formula, space group, system, experiment, functional, result
PBr3 (phosphorus tribromide), P6_3, -, -, rev-vdW-DF2, elastic constant C33 10.13 GPa; elastic constant C44 4.85 GPa; Poisson's ratio (Hill average) 0.254
AlAsO4, I-4, -, -, DFT-PBEsol, elastic constant C33 46.13 GPa; elastic constant C44 15.62 GPa; Poisson's ratio (Hill average) 0.181; longitudinal speed of sound in a polycrystal 4.023 km/s; transverse speed of sound in a polycrystal 2.510 km/s; elastic Debye temperature 323.2 K
PbSi11, P3m1, -, -, GFN1-xTB (tight binding), elastic constant C33 133.4 GPa; elastic constant C44 27.88 GPa
Pb2CdTe3, P-3m1, -, -, DFT-r2SCAN, elastic constant C33 66.04 GPa; elastic constant C44 20.63 GPa; Poisson's ratio (Hill average) 0.325; longitudinal speed of sound in a polycrystal 3.003 km/s; transverse speed of sound in a polycrystal 1.528 km/s; elastic Debye temperature 159.7 K
GaP, P63/mmc, at 1.5 GPa, GaP (F-43m) at ambient pressure: Poisson's ratio 0.31 (single crystal), r2SCAN+rVV10, elastic constant C33 31.87 GPa; elastic constant C44 4.48 GPa; Poisson's ratio (Hill average) 0.306
ZrCuPb2, P4/nmm, -, -, DFT-PBE, elastic constant C33 114.4 GPa; elastic constant C44 17.69 GPa; Poisson's ratio (Hill average) 0.348; longitudinal speed of sound in a polycrystal 3.260 km/s; transverse speed of sound in a polycrystal 1.574 km/s; elastic Debye temperature 186.5 K
SnSSe, P-3m1, -, -, rev-vdW-DF2, elastic constant C33 27.68 GPa; elastic constant C44 9.95 GPa; Poisson's ratio (Hill average) 0.251
InGaPSb, R3m, -, -, DFT-r2SCAN, elastic constant C33 125.5 GPa; elastic constant C44 29.11 GPa; Poisson's ratio (Hill average) 0.260; Vickers hardness (empirical estimate) 5.192 GPa; longitudinal speed of sound in a polycrystal 4.543 km/s; transverse speed of sound in a polycrystal 2.586 km/s
wurtzite AlAs, P63mc, -, -, DFT-PBEsol, elastic constant C33 146.8 GPa; elastic constant C44 30.99 GPa
LiSrN, P4_2/mmc, -, -, DFT-PBE, elastic constant C33 107.2 GPa; elastic constant C44 23.61 GPa; Poisson's ratio (Hill average) 0.279; longitudinal speed of sound in a polycrystal 5.298 km/s; transverse speed of sound in a polycrystal 2.934 km/s; elastic Debye temperature 369.4 K
wurtzite gallium nitride, -, -, "C33 387 GPa (wurtzite, 300 K), C44 105 GPa (298 K), Poisson's ratio 0.255 (isotropic average of measured elastic constants), Knoop hardness 10.8 GPa (wurtzite, 300 K), longitudinal speed of sound 7.799 km/s (single crystal, average of measured single-crystal elastic constants), transverse speed of sound 4.444 km/s (single crystal, average of measured single-crystal elastic constants)", DFT-PBE, elastic constant C33 354.2 GPa; elastic constant C44 89.33 GPa; Poisson's ratio (Hill average) 0.245; Vickers hardness (empirical estimate) 15.78 GPa; longitudinal speed of sound in a polycrystal 7.241 km/s; transverse speed of sound in a polycrystal 4.205 km/s
Cd2ZnTe3, I-4m2, -, -, DFT-PBE, elastic constant C33 52.24 GPa; elastic constant C44 21.50 GPa; Poisson's ratio (Hill average) 0.316; longitudinal speed of sound in a polycrystal 3.279 km/s; transverse speed of sound in a polycrystal 1.700 km/s; elastic Debye temperature 175.5 K
KMgP, P4/nmm, -, -, PW91, elastic constant C33 43.83 GPa; elastic constant C44 14.89 GPa; Poisson's ratio (Hill average) 0.226; longitudinal speed of sound in a polycrystal 5.364 km/s; transverse speed of sound in a polycrystal 3.193 km/s; elastic Debye temperature 357.5 K
NaLi5P2, P3m1, -, -, DFT-PBEsol, elastic constant C33 63.81 GPa; elastic constant C44 21.69 GPa; Poisson's ratio (Hill average) 0.202; longitudinal speed of sound in a polycrystal 6.873 km/s; transverse speed of sound in a polycrystal 4.199 km/s; elastic Debye temperature 546.9 K
Y2Se3 (yttrium(III) selenide), R-3m, on the lattice of La2Se3, -, PBE+D3(BJ), elastic constant C33 7.35 GPa; elastic constant C44 4.68 GPa; Poisson's ratio (Hill average) 0.123